According to LDA (VWN), Cd3SSeTe in P3m1 has a DOS within ~0.2 eV of EF of 0.241 states/eV per atom. According to revPBE, AuScO2 in P63/mmc, #194 (+3% equibiaxial strain in (0001), other strain components zero) has a CBM effective mass of 0.61 m0. At the AM05 level, ZrMoWTiO8 in Pm, #6 shows a DOS within ~0.4 eV of EF of 0.520 states/eV per atom and a spin polarization near the Fermi level of 11.71 %. According to PET-OMat-S (machine-learned potential), WMo6CrN8 in Pm, #6 (-2% (001) biaxial strain) has a volume of 9.6 Å^3/atom. According to HSEsol, chromium(II) selenide (CrSe) in P63/mmc, #194 has a net magnetization of 0.00 μ_B/atom. At the PBE+D3(BJ) level, 3R-MoSSe in R3m, #160 (at a pressure of 2 GPa) shows a theoretical bandgap of 0.52 eV. Experimentally, MoSSe (P3m1) has a band gap of 1.96 eV (film, 1 layer, 13 K, scanning tunnelling spectroscopy). At the PET-OMat-S (machine-learned potential) level, GeSi2O6 in C2, #5 (+0.75% (001) biaxial strain) shows a volume of 13.8 Å^3/atom. At the DFT (PBE) level, 3C-SiC in F-43m (-1% biaxial strain in the (001) plane) shows a total energy per atom referenced to zero strain of 2.860 meV atom⁻¹ and a mean biaxial stress (tension positive) of -4.497 GPa. According to PBE0@PBE, GaAlN2 in P3m1 has a theoretical bandgap of 4.55 eV. At the GFN1-xTB (tight binding) level, GeSi7 in Pmm2, #25 (remark: without LO-TO splitting) shows a highest Γ-point phonon frequency of 441 1/cm. At the MACE-MPA-0 (machine-learned potential) level, Li2La2Si3O10 in I4/mmm shows a volume of 10.7 Å^3/atom. At the HSE06 hybrid DFT level, PbZnS2 in R-3m, #166 (at a pressure of 2 GPa) shows a theoretical bandgap of 0.69 eV. At the DFT-LDA level, zirconium titanate (ZrTiO4) in C2/m, #12 (-0.75% (010) biaxial strain) shows a theoretical bandgap of 3.25 eV. Experimentally, unstrained ZrTiO4 (alloy, Pbcn) has a band gap of 3.65 eV (diffuse reflectance at room temperature). At the DFT (PBE) level, D022 TaAl3 in I4/mmm shows a ρ of 6.819 g/cm3, an avg. NN distance rNN of 2.729 Å, a cell parameter a of 3.859 Å, a unit cell dimension c of 8.566 Å and a ⟨dNN⟩ (Ta site, 12-fold coordination) of 2.831 Å. In experiments on TaAl3 (I4/mmm), the density is 7.02 g/cm³ (298 K) and a = 3.84, c = 8.56 Å (DO22). According to r2SCAN+rVV10, Ruddlesden–Popper Ba3Zr2O7 has a formation energy from the elements of -3.54 eV per atom. At the AM05 level, antifluorite Li2S in Fm-3m shows a frequency of the lowest Γ-point optical mode (negative values denote imaginary frequencies) of 323.7 1/cm, a ⟨ε∞⟩ of 3.871, a polarization-averaged long-wavelength refractive index of 1.967 and an extraordinary minus ordinary refractive index of 0.000. At the MACE-MPA-0 (machine-learned potential) level, cadmium indium selenide (CdIn2Se4) in I-42m, #121 shows a formation energy from the elements of -0.59 eV per atom. According to WC, PtIr3GeSi3 in Pm, #6 (+1.6% uniaxial strain parallel to [010]) has a theoretical bandgap of 0.00 eV. At the DFT (PBE) level, ScInN2 in Cm, #8 (applied [001]–[010] shear of +1.2%) shows an avg. NN distance rNN of 2.128 Å, a shortest N–X distance (X in the first shell) of 2.105 Å and a d_max from N to its first coordination shell of 2.205 Å. According to revTPSS, CdSnCuO3 in Pmm2 has a volume of 17.8 Å^3/atom. According to AM05, MnFe in P4/mmm, #123 (remark: doubtful) has a volume of 10.0 Å^3/atom. According to HSE06 hybrid DFT, a 2D sheet of Bi3GaSe3Te3 (same cell size and shape as Bi3SbSe3Te3) has a theoretical bandgap of 1.12 eV. At the HSE03 level, ilmenite magnesium titanate (at a pressure of 10 GPa) shows a theoretical bandgap of 5.05 eV. Experimentally, MgTiO3 (geikielite, R-3) at ambient pressure has a band gap of 3.7 eV. At the DFT (PBEsol) level, Cd3ZnS2Se2 in Cmm2, #35 (remark: doubtful) shows a ⟨ε∞⟩ of 7.394 and a polarization-averaged long-wavelength refractive index of 2.719. According to PET-OMat-S (machine-learned potential), PdCuIn4 in I422, #97 has a volume of 20.6 Å^3/atom. At the DFT (PBEsol) level, beta-MoGe2 in I4/mmm (remark: without LO-TO splitting) shows a highest Γ-point phonon frequency of 264 1/cm. At the DFT-LDA level, Zn5Se2Te3 in I-4m2 (+1.5% uniaxial strain along [001]) shows a theoretical bandgap of 1.00 eV. At the DFT (PBE) level, beta-tin nitride in P63/m, #176 (-0.75% uniaxial strain parallel to [0001]) shows an average transverse strain of 0.197 %. At the PBE+D3(BJ) level, Sn2WMoS8 in Pmm2, #25 (-1.5% uniaxial strain parallel to [100]) shows a volume of 19.3 Å^3/atom. At the PBE+U level, NaPCrO4 in R-3, #148 shows a largest on-site spin moment of 3.790 Bohr magnetons. According to DFT (PBEsol), a 2D sheet of molybdenum disulphide (MoS2) has a CBM effective mass of 0.45 m0. At the MEAM (force field) level, hcp yttrium in P63/mmc, #194 shows a volume of 33.2 Å^3/atom. Experiment gives Y (P63/mmc) a volume of 33.01 Å³/atom (diffraction).